CN$_{2}$NbTa$_{2}$(010) surface (Amm2), 13.8 Å film by DFT-LDA => density of states within about 0.2 eV of the Fermi level 0.410 states/eV per atom
Cd$_{3}$S$_{2}$Se (Cm) by DFT (PBEsol) => lattice constant a 15.45 Å, lattice constant b 4.188 Å, lattice constant c 9.959 Å, β of the conventional cell 105.3 °
MnFeNi intermetallic (I4mm), (110) surface, 3.4 Å film by DFT (PBEsol) => density of states within about 0.2 eV of the Fermi level 1.096 states/eV per atom, spin polarisation near the Fermi level -41.22 %, largest spin moment on one atom 3.569 μB
AsGaInSb(11-20) surface (R3m), 4.4 Å film by DFT (PBEsol) => electron affinity 3.66 eV
CsP$_{2}$S$_{6}$Tl (Imm2) by PET-OMat-S (machine-learned potential) (remark: doubtful: it relaxed to a cell whose proportions differ from the given one's by over 8%) => volume 31.9 Å³ per atom
HfTi2C3 (P-3m1), W substituting for Ti, 12.5% W by r2SCAN meta-GGA => lattice constant a 3.141 Å, lattice constant c 7.671 Å, mean distance from the doped site to its 6 nearest neighbours 2.178 Å, change in volume per atom -0.260 %
Cd$_{4}$Hg$_{2}$SSe$_{5}$ (P3m1) by Stillinger-Weber (force field) => elastic Debye temperature 227.7 K
Ge$_{3}$Se$_{2}$SnTe$_{2}$ (Cm) by PET-OMat-S (machine-learned potential) => shear modulus (Hill average) 17.86 GPa, Young's modulus (Hill average) 44.86 GPa
ZrSi, (010) film, about 10 Å thick, with Pd for the outermost Zr by revPBE => work function 4.88 eV
SSeSn$_{2}$ (Pmn2$_{1}$) by DFT-LDA => calculated widest gap near the Fermi level 0.422 eV, calculated gap between filled and empty levels 0.422 eV
Ge$_{3}$Si$_{5}$ (P3m1), neutral Si vacancy defect (site 4 of 5), 32-atom cell, Si-rich by MACE-MPA-0 (machine-learned potential) => defect formation energy 2.77 eV
TiW3 (C2/m), (100) surface, 8.9 Å film by r2SCAN meta-GGA => density of states within about 0.2 eV of the Fermi level 0.911 states/eV per atom
Sc$_{4}$AlN$_{5}$ (scandium aluminum nitride) (C2/m) by SevenNet-0+D3(BJ) (machine-learned potential) => volume 10.6 Å³ per atom
CuH (copper hydride) (P6$_{3}$mc) by HSE03 => calculated band gap 1.39 eV
MoN (molybdenum nitride) (P6$_{3}$/mmc), neutral N vacancy defect, 32-atom cell, Mo-rich by DFT-LDA => defect formation energy 0.50 eV
Fe2CoCu (Pmmm) by DFT-LDA (remark: doubtful) => density of states within about 0.2 eV of the Fermi level 0.982 states/eV per atom, mean Fermi velocity 2.734 10⁵ m/s, spin polarisation near the Fermi level -8.77 %
Al$_{2}$B$_{2}$BaO$_{7}$ (R32) by r2SCAN meta-GGA => calculated band gap 5.27 eV [measured: optical gap = 6.19 eV]
BC8 Ge(110) surface, 7.4 Å film, hydrogen-capped by DFT (PBEsol) => ionization potential 4.45 eV
Br$_{2}$CoCrS$_{2}$ (Pmm2) by DFT-LDA => calculated band gap 0.00 eV
FePd$_{4}$ intermetallic (R-3m), substitutional Cr on the Fe site, 14.3% Cr by DFT (PBE) => lattice constant a 2.772 Å, lattice constant c 33.48 Å, mean distance from the doped site to its 12 nearest neighbours 2.730 Å, change in volume per atom 0.256 %
TaVP$_{2}$ (tantalum vanadium phosphide) (Imm2), (100) surface, 9.6 Å film by MACE-MPA-0 (machine-learned potential) => surface energy 2.31 J/m²
SnS2, sheet by PBE0@PBE => ionization potential 7.75 eV
HfZr$_{2}$N$_{3}$ (hafnium zirconium nitride) (P-3m1), (10-10) surface, 8.4 Å film by r2SCAN meta-GGA => density of states within about 0.2 eV of the Fermi level 0.433 states/eV per atom
SrLa2P2Cl2 (Cc), neutral P interstitial, 28-atom cell, from the pure elements by DFT (PBEsol) => defect formation energy 1.30 eV
NbMo3S3Se5 (Pm) by r2SCAN+rVV10 (remark: doubtful: it includes the strain energy of another functional's geometry) => energy of formation -0.89 eV per atom
La$_{2}$MgZn intermetallic (P4/mmm) by DFT (PBE) => calculated band gap 0.00 eV
CaNiH3 (R-3m), Mg substituting for Ca, 1 in 7 by revTPSS (remark: doubtful: it includes the strain energy of another functional's geometry) => substitution energy 1.68 eV
LiCdPtSn intermetallic (F-43m), (110) surface, 4.6 Å film by DFT (PBEsol) => surface energy 0.81 J/m²
ScAuSi (scandium gold silicide) (P-62m) by PET-OMAD-S (machine-learned potential) => energy of formation -0.84 eV per atom
hexagonal Na$_{3}$P(0001) surface (P6$_{3}$/mmc), 13.2 Å film by DFT (PBEsol) => calculated band gap 0.49 eV
O$_{4}$SiZn$_{2}$-II, substitutional Sb on the Si site, 1 in 4 by DFT (PBE) => calculated widest gap near the Fermi level 1.586 eV, calculated gap between filled and empty levels 0.000 eV [measured: undoped O4SiZn2 (willemite, R-3): band gap = 5.4 eV]
AsCdK$_{4}$P (R3m) by r2SCAN+D3(BJ)-ATM => mean electron mass 0.27 electron masses